| crystal | space group | theory | result | observed |
|---|---|---|---|---|
| HgCd2Te3 | Cc | Boltzmann equation in r2SCAN+rVV10 | κ_ph anisotropy ratio (max/min, 300 K, r2SCAN-BTE) 1.18; worst-direction phonon thermal conductivity k_ph at 300 K (Boltzmann transport, r2SCAN) 0.80 W m⁻¹ K⁻¹; mean relative phonon linewidth at 300 K (BTE, r2SCAN) 5.06 %; r2SCAN BTE lattice thermal conductivity at 300 K, averaged over x, y and z 0.87 W m⁻¹ K⁻¹ | - |
| MgZn2Se3 | Cc | Boltzmann equation in r2SCAN | κ_ph anisotropy ratio (max/min, 300 K, r2SCAN-BTE) 1.15; worst-direction phonon thermal conductivity k_ph at 300 K (Boltzmann transport, r2SCAN) 10.70 W m⁻¹ K⁻¹; mean relative phonon linewidth at 300 K (BTE, r2SCAN) 0.80 %; r2SCAN BTE lattice thermal conductivity at 300 K, averaged over x, y and z 11.43 W m⁻¹ K⁻¹; isotropically averaged lattice contribution to the thermal conductivity for a crystallite size of 20 nm at 300 K (DFT, r2SCAN) 2.61 W m⁻¹ K⁻¹ | MgZn2Se3 (alloy, P63mc): thermal conductivity 2.287 W/(m K) (295 K, photopyroelectric calorimetry) |